Calculated properties

crystal & symmetry & method & mean atomic volume [A^3/atom] & experimental value \\
\hline
vysotskite (PdS) & P42/m & r2SCAN meta-GGA & 17 & volume = 17.07 Å³/atom (diffraction) \\
cryolite-type InNa$_{3}$F$_{6}$ & - & r2SCAN meta-GGA & 13 & - \\
SrSi$_{3}$ & #139 & r2SCAN meta-GGA & 21 & - \\
BaP$_{2}$ & #14 & r2SCAN meta-GGA & 27 & - \\
Cd$_{5}$OS$_{4}$ & #119 & r2SCAN+rVV10 & 23 & - \\
Sc3Co8Sn & R3m & r2SCAN meta-GGA & 14 & - \\
NaGdCu2F8 & I422 & r2SCAN+U & 13 & - \\
Hg2Ge2As3P & C2 & HSE06 hybrid DFT & 25 & - \\